DFT results

At the GGA-PBEsol level, Cu3N (copper(I) nitride) in Pm-3m (remark: without LO-TO splitting) shows a highest zone-center phonon frequency of 678 cm-1. Experimentally, Cu3N (cubic anti-ReO3, Pm-3m) has a highest zone-centre phonon of 629.1 cm⁻¹ (film, FTIR reflectivity and transmissivity). At the SevenNet-0 (machine-learned potential) level, Al2Cd3O6 in R3m (remark: without LO-TO splitting) shows a highest zone-center phonon frequency of 583 cm-1. At the MACE-MPA-0 (machine-learned potential) level, GaInMg3O6 in R3m (remark: without LO-TO splitting) shows a highest zone-center phonon frequency of 607 cm-1. According to LDA, AgScBr4 in P2/m (remark: without LO-TO splitting) has a highest zone-center phonon frequency of 272 cm-1. According to rVV10, CrNbSe4 in P-6m2 (remark: doubtful; without LO-TO splitting) has a highest zone-center phonon frequency of 343 cm-1. According to GGA-PBEsol, ordered Mg0.5Cd0.5F2 in Cmmm (-3% biaxial strain parallel to (010)) (remark: without LO-TO splitting) has a highest zone-center phonon frequency of 567 cm-1. According to GGA-PBEsol, hcp Mg in P63/mmc (-3.6% biaxial strain in the (11-20) plane, other dimensions held) (remark: without LO-TO splitting) has a highest zone-center phonon frequency of 291 cm-1. When unstrained Mg (hcp, P63/mmc) is measured, the highest zone-centre phonon is 7.23 THz (290 K, Γ3+ mode, from force-constant fit to measured phonon data). According to PET-OMat-S (machine-learned potential), FeCuS2O8 in C2/m (remark: without LO-TO splitting) has a highest zone-center phonon frequency of 1091 cm-1. According to GGA-PBEsol, GeSi2 in P3m1 (under uniaxial strain of -3% in the [0001] direction) (remark: without LO-TO splitting) has a highest zone-center phonon frequency of 496 cm-1. At the MACE-MPA-0 (machine-learned potential) level, MnFe4Ni5 in P2/m (remark: without LO-TO splitting) shows a highest zone-center phonon frequency of 260 cm-1. According to PET-MAD-S 1.6 (machine-learned potential), Y2Sc3N5 in I4/mmm (remark: without LO-TO splitting) has a highest zone-center phonon frequency of 638 cm-1. At the LDA level, Ti3MoSi4 in Pmmm (remark: without LO-TO splitting) shows a highest zone-center phonon frequency of 414 cm-1. According to vdW-DF2, LiInO2 in P4/mmm (at 10 GPa) (remark: without LO-TO splitting) has a highest zone-center phonon frequency of 663 cm-1. According to SevenNet-0+D3(BJ) (machine-learned potential), PtHfS2Se2 in Pm (under uniaxial strain of -3% in the [010] direction) (remark: without LO-TO splitting) has a highest zone-center phonon frequency of 297 cm-1. At the MACE-MPA-0 (machine-learned potential) level, Lu2AsBi in R-3m (remark: without LO-TO splitting) shows a highest zone-center phonon frequency of 170 cm-1. According to rigid-ion Morse (force field), Zr2Ca3O7 in I4/mmm (remark: without LO-TO splitting) has a highest zone-center phonon frequency of 948 cm-1. According to SevenNet-0 (machine-learned potential), Al5Y2BN8 in P3m1 (remark: without LO-TO splitting) has a highest zone-center phonon frequency of 1128 cm-1. According to LAK, CsCl-type ruthenium aluminide (remark: without LO-TO splitting) has a highest zone-center phonon frequency of 299 cm-1. According to MACE-MPA-0 (machine-learned potential), Al8Ni7Co in Pmmm (remark: without LO-TO splitting) has a highest zone-center phonon frequency of 354 cm-1. According to MACE-MPA-0 (machine-learned potential), Ba2YNi4O8 in Cmmm (remark: without LO-TO splitting) has a highest zone-center phonon frequency of 545 cm-1. At the PET-MAD-S 1.6 (machine-learned potential) level, YScGaN3 in P3m1 (remark: without LO-TO splitting) shows a highest zone-center phonon frequency of 665 cm-1. According to MACE-MPA-0 (machine-learned potential), Ru3WO8 in Cmmm (remark: without LO-TO splitting) has a highest zone-center phonon frequency of 606 cm-1. According to GGA-PBE, ReO3-type aluminium fluoride (relaxed from Pm-3m) (remark: without LO-TO splitting) has a highest zone-center phonon frequency of 627 cm-1. According to GGA-PBEsol, LaH2F in P6/mmm (+0.8% uniaxial strain along [11-20]) (remark: without LO-TO splitting) has a highest zone-center phonon frequency of 1119 cm-1. According to MACE-MPA-0 (machine-learned potential), Na2TaNbO6 in Fm-3m (remark: without LO-TO splitting) has a highest zone-center phonon frequency of 932 cm-1. According to GGA-PBEsol, wurtzite zinc(II) oxide (remark: without LO-TO splitting) has a highest zone-center phonon frequency of 531 cm-1. When it is measured, the highest zone-centre phonon is 552 cm⁻¹ (the silent B1 mode, at 10 K, by inelastic neutron scattering, on a single crystal). According to SevenNet-l3i5 (machine-learned potential), AlCu6Ni in R-3m (remark: without LO-TO splitting) has a highest zone-center phonon frequency of 292 cm-1. At the PET-OMat-S+D3(BJ) (machine-learned potential) level, Li4SiCS6 in C2 (remark: without LO-TO splitting) shows a highest zone-center phonon frequency of 973 cm-1. According to WC, Zn3CaO4 in Amm2 (remark: without LO-TO splitting) has a highest zone-center phonon frequency of 599 cm-1. According to SevenNet-l3i5 (machine-learned potential), ReCdSr2O6 in Fm-3m (remark: without LO-TO splitting) has a highest zone-center phonon frequency of 807 cm-1. At the vdW-DF-C09 level, trigonal tellurium (under 4.5 GPa) (remark: without LO-TO splitting) shows a highest zone-center phonon frequency of 139 cm-1. When Te (trigonal, P3121) at ambient pressure is measured, the highest zone-centre phonon is 140 cm⁻¹ (300 K, Raman scattering). At the r²SCAN level, Al2GaIn3Sb6 in P-4m2 (+2% biaxial strain parallel to (001)) (remark: without LO-TO splitting) shows a highest zone-center phonon frequency of 309 cm-1.